15R-SiC by GFN1-xTB (tight binding) -> mean electron mass 0.54 electron masses [observed: electron mass 1 m_e (15R)]
tetragonal ordered Hg<sub>0.5</sub>Mg<sub>0.5</sub>S [No. 123] by PBE -> theoretical band gap 0.00 eV
trigonal ordered In<sub>0.25</sub>Ga<sub>0.75</sub>Sb<sub>0.75</sub>As<sub>0.25</sub> [No. 156] by AM05 -> volume 29.1 Å³ per atom
TiF<sub>3</sub>, two-dimensional crystal by r2SCAN -> net moment 0.25 μB per atom
tetragonal ordered W<sub>0.5</sub>Mo<sub>0.5</sub>O<sub>3</sub> [No. 99] by r2SCAN (remark: doubtful) -> hole mass (harmonic mean over directions) 1.617 m_e
tetragonal Co<sub>2</sub>NiPt [No. 139], fixed Co<sub>2</sub>NiCu cell by AM05 -> net moment 1.03 μB per atom
HfNbSeSTe<sub>2</sub>, two-dimensional crystal, uniaxial strain of +4.8% in the sheet plane, transverse to the shortest primitive vector by r2SCAN+SOC (remark: doubtful) -> density of states within about 0.2 eV of the Fermi level 0.561 states/eV per atom
MgCdZn2O4 [P3m1], -1.5% biaxial strain in the (0001) plane by PBE -> mean electron mass 0.15 electron masses
orthorhombic ScAlPAs [No. 25] by PBE (remark: without LO-TO splitting) -> top optical phonon 359 cm⁻¹
high quartz (SiO<sub>2</sub>), biaxially strained by +1% in the (0001) plane by Vashishta (force field) -> volume 13.5 Å³ per atom [observed: unstrained SiO2 (P6222): volume 13.23 Å³/atom (diffraction)]
tetragonal FeNi<sub>2</sub> [No. 139] by PBE -> density of states within about 0.2 eV of the Fermi level 0.775 states/eV per atom, mean Fermi velocity 3.853 10⁵ m/s, spin polarisation near the Fermi level -55.48 %, largest spin moment on one atom 2.561 μB
AgCu2Al [Imm2], -1.6% uniaxial strain along [001] by EAM (force field) -> energy relative to the unstrained cell 0.465 meV/atom, uniaxial stress, positive in tension -0.611 GPa
monoclinic Li<sub>2</sub>VO<sub>3</sub> [No. 9], AFM, alternating (001) planes by PBE+U -> net moment 0.00 μB per atom
trigonal PtWS<sub>2</sub>Te<sub>2</sub> [No. 156] by PBE -> density of states within about 0.2 eV of the Fermi level 0.505 states/eV per atom
orthorhombic MnZnTiO<sub>4</sub> [No. 74], +0.75% [001] uniaxial strain by PBE -> lattice constant a 5.990 Å, lattice constant b 5.996 Å, lattice constant c 8.885 Å, density 4.832 g/cm³, mean distance to the nearest neighbour 2.013 Å, shortest distance from O to its first shell of neighbours 1.993 Å
tetragonal ScPbSe<sub>2</sub>I [No. 119] by PBEsol -> mean electron mass 0.24 electron masses
monoclinic LiAgCSe<sub>3</sub> [No. 9], P = 6 GPa by PBEsol -> lattice constant a 10.50 Å, lattice constant b 6.134 Å, lattice constant c 7.339 Å, density 5.594 g/cm³, mean distance to the nearest neighbour 2.068 Å, shortest distance from Li to its first shell of neighbours 2.503 Å
Rb2Mg8YLuSb8 [C2/m], -2% biaxial strain in the (001) plane by PBEsol -> longest distance from Mg to its first shell of neighbours 3.313 Å, strain normal to the (001) plane 1.447 %
Pt<sub>3</sub>TeS<sub>2</sub>Se<sub>3</sub>, two-dimensional crystal, isotropic in-plane strain of +2% by PBE0@PBE -> theoretical band gap 2.43 eV
SnSiC2 [P-4m2], +0.8% uniaxial strain along [100] by PBE -> lattice constant c 4.744 Å, density 5.354 g/cm³, mean distance to the nearest neighbour 1.999 Å, shortest distance from Si to its first shell of neighbours 1.943 Å, longest distance from Si to its first shell of neighbours 1.951 Å, mean transverse strain -0.150 %
orthorhombic BaTiO<sub>3</sub> [No. 38] by rigid-ion Morse (force field) (remark: doubtful) -> volume 12.8 Å³ per atom [observed: volume 12.85 Å³/atom (diffraction)]
CoNiAl3 [R3m], -2% biaxial strain in the (0001) plane by EAM (force field) -> volume 12.8 Å³ per atom
rhombohedral Al<sub>2</sub>SbBi [No. 160] by HSE06 -> theoretical smallest direct gap 1.168 eV
cubic NbC [No. 216] by PBE -> theoretical band gap 0.00 eV [observed: NbC (NaCl type, Fm-3m): band gap 0 eV (a metal, no gap)]